DFT results

1. FeLiO$_6$Cl (P312): DFT (r2SCAN) net magnetic moment 0.2 μB/atom
2. InZnAgMn (P4mm), -2.25% uniaxial strain along [110]: DFT (r2SCAN) net magnetic moment 0.9 μB/atom
3. CoLaGe (P4/nmm): r²SCAN+rVV10 net magnetic moment 0.5 μB/atom
4. Y4Fe4B3C (I4mm): DFT (LDA) (remark: doubtful: the result may owe much to the strain of another method's geometry) net magnetic moment 0.4 μB/atom
5. PdIrBa$_2$O$_6$ (Fm$\bar{3}$m): TM (remark: not the ground state; doubtful: a missing or small moment may come from starting with too little spin, or none) net magnetic moment 0.0 μB/atom
6. Ir5Co3 (P4/mmm): PBEsol+SOC net magnetic moment 0.4 μB/atom
7. Mn2CoSi (F-43m), on the lattice of Mn2RuSi: HISS net magnetic moment 2.3 μB/atom
8. FeLiF$_4$ (Cmmm), -0.8% uniaxial strain along [100]: LDA+U net magnetic moment 0.0 μB/atom
9. FeSc (Pm$\bar{3}$m): hybrid DFT (HSE06) net magnetic moment 0.9 μB/atom
10. Al$_2$CuCo (P4/mmm), on the lattice of TiCuAl2: SCAN net magnetic moment 0.3 μB/atom
11. Mg$_2$CuAs$_2$O$_8$ (P$\bar{1}$): mTASK net magnetic moment 0.1 μB/atom
12. SnCoCl$_6$ (R$\bar{3}$): HSEsol net magnetic moment 0.4 μB/atom
13. Cr3WSb8 (P422): DFT (r2SCAN) net magnetic moment 0.8 μB/atom
14. Ga$_2$Fe$_2$S$_5$ (P$\bar{3}$m1): hybrid DFT (HSE06) (remark: not the ground state) net magnetic moment 0.9 μB/atom
15. NiPt2Co (P4/mmm): DFT (r2SCAN) net magnetic moment 1.0 μB/atom
16. Pt$_2$FeV (P4/mmm): MS0 (remark: doubtful) net magnetic moment 0.3 μB/atom
17. L12 Mn$_3$Ge (Pm$\bar{3}$m), -1% biaxial strain in the (001) plane: mBEEF net magnetic moment 1.8 μB/atom; vs experiment: unstrained Mn3Ge (D0_22, I4/mmm): saturation moment per atom = 0.23 μB (298 K, composition Mn3.4Ge)
18. spinel Ni$_2$GeO$_4$, +2% biaxial strain in the (001) plane, other dimensions held: hybrid DFT (HSE06) net magnetic moment 0.6 μB/atom
19. Fe$_5$Mn (F$\bar{4}$3m), at 5 GPa: DFT (r2SCAN) net magnetic moment 2.5 μB/atom
20. NiMn$_2$Pt$_6$Fe$_3$ (C2/m): DFT-PBEsol (remark: not the ground state) net magnetic moment 1.5 μB/atom
21. CuNi$_2$Co (P4/mmm), on the lattice of CoPt2Cu: HSE12s net magnetic moment 1.0 μB/atom
22. MnFe2Al3 (P4/mmm): SOGGA net magnetic moment 0.5 μB/atom
23. MoF$_2$Cl$_2$ (P2/c), at 4.5 GPa: hybrid DFT (HSE06) net magnetic moment 0.4 μB/atom
24. BaCo2F6 (P-31m), +2.4% uniaxial strain along [11-20]: DFT-PBEsol net magnetic moment 0.7 μB/atom
25. CuFeC$_5$N$_6$O (I4mm), -1.2% biaxial strain in the (001) plane: PBEsol+U net magnetic moment 0.1 μB/atom
26. Zn$_6$CuMn (P4/mmm), -2% biaxial strain in the (001) plane: DFT-PBEsol net magnetic moment 0.4 μB/atom
27. Re$_2$Ta$_2$S$_7$Se (P3m1): r²SCAN-L net magnetic moment 0.1 μB/atom
28. Au$_5$Cr (P4/mmm): r²SCAN+rVV10 (remark: not the ground state) net magnetic moment 0.7 μB/atom
29. FeO (Cmc2$_1$), on the lattice of CoO: hybrid DFT (HSE06) net magnetic moment 0.0 μB/atom
30. Heusler SnCo$_2$Mn: DFT (LDA) net magnetic moment 1.3 μB/atom; vs experiment: saturation moment per atom = 1.27 μB (saturation magnetisation)
31. Co$_4$FeZr (F$\bar{4}$3m): DFT (r2SCAN) net magnetic moment 1.4 μB/atom
32. Ba2OsBiO6 (R-3), at 6 GPa: AM05 (remark: not the ground state) net magnetic moment 0.3 μB/atom